Formula & Space group & Case & experiment & Method & Remark & Calculated smallest direct gap [eV] \\
\hline
H$_4$NF-I & - & at 6 GPa & - & LDA & - & 6.179 \\
barium silicofluoride & R-3m & - & - & DSH & - & 13.86 \\
Mg2Al3InO8 & Cm & on the lattice of Mg2Al3GaO8 & - & r²SCAN & - & 4.601 \\
Cu2HfSe3 & P21/m & - & - & optPBE-vdW & doubtful: the result may owe much to the strain of another method's geometry & 0.544 \\
alpha-germanium(II) selenide & Pnma & +0.5% uniaxial strain along [010] & unstrained GeSe (Pnma): smallest direct gap 1.15 eV (single crystal, room-temperature absorption) & LDA & - & 0.790 \\
Li$_2$H$_6$PtO$_6$ & P-3 & -2.25% biaxial strain in the (0001) plane & - & rev-vdW-DF2 & - & 2.816 \\
ordered AlP$_{0.75}$Sb$_{0.25}$ & Amm2 & - & - & vdW-DF3-opt2 & - & 0.573 \\
2H-copper(I) aluminate & P6$_3$/mmc & - & - & HSE06 & - & 3.940 \\
RaS$_2$ & C2/c & - & - & HSE06 & - & 2.866 \\
CuHg$_2$AlSe$_4$ & I-42m & - & - & HSE06 & - & 0.853 \\
MgHgZn2Se4 & P-4m2 & -4.5% biaxial strain in the (001) plane, other dimensions held & - & r2SCAN50 & - & 4.337 \\
ordered PbS$_{0.5}$Se$_{0.25}$Te$_{0.25}$ & I-4m2 & at 1 GPa & - & HSE06 & - & 0.477 \\
germanium & P4$_3$2$_1$2 & +1.5% biaxial strain in the (001) plane & - & N12-SX & - & 0.844 \\
ordered PbMgS$_{1.5}$Se$_{0.5}$ & R-3m & on the lattice of Pb2Cd2S3Se & - & HSE06 & - & 1.615 \\
elemental nitrogen & Cmcm & +3% uniaxial strain along [010] & N2 (Pa-3): optical gap 8.5 eV (film, 6 K, VUV absorption) & GLLB-SC & - & 11.53 \\
1T-hafnium(IV) sulfide & - & -1.5% uniaxial strain along [11-20] & - & QSGW & - & 3.126 \\
BiSeO & I4/mmm & +1% uniaxial strain along [001] & - & BLYP & - & 0.646 \\
Sr3ZnN2O & P4/mmm & on the lattice of Ba3ZnN2O & - & revM06 & - & 2.744 \\
ScAl3N4 & Amm2 & -1% biaxial strain in the (010) plane & - & M06-HF & - & 9.789 \\
ordered Ga$_{0.25}$Al$_{0.75}$Sb$_{0.25}$As$_{0.75}$ & P3m1 & - & - & HSE06 & - & 0.739 \\
BeHg$_2$Cd$_2$S$_5$ & Imm2 & - & - & HSE06 & - & 1.438 \\
Cs2KRbPt2C4 & Cm & - & - & optB88-vdW & - & 1.190 \\
gamma-gallium monoselenide & - & - & band gap 2.0 eV & HSE06+D3(BJ) & - & 1.854 \\
AlGa$_2$P$_2$Sb & Cm & +1% biaxial strain in the (100) plane & - & LAK & - & 1.435 \\
MgCaO$_2$ & Pmmn & - & - & PBEsol & - & 4.262 \\
zinc telluride & P6$_4$22 & +2.25% uniaxial strain along [0001], other dimensions held & unstrained ZnTe (F-43m): band gap 2.3 eV (300 K) & LDA & - & 0.621 \\
BeCd$_3$S$_4$ & P-43m & +0.5% biaxial strain in the (001) plane & - & PBEsol & - & 1.680 \\
CaSeS & Cmcm & - & - & HSEsol & - & 1.601 \\
ScCd$_3$AlO$_6$ & R3m & at 16 GPa & - & r2SCANh & - & 1.837 \\
Rb$_2$Cs$_2$ThO$_4$ & C2/m & - & - & AM05 & - & 2.045 \\
half-Heusler TaRhSn & - & - & - & LDA & - & 1.377 \\
Rb$_2$BaThS$_4$ & P2/m & on the lattice of Rb2BaThSe4 & - & r2SCAN+D3(BJ)-ATM+SOC & - & 2.829 \\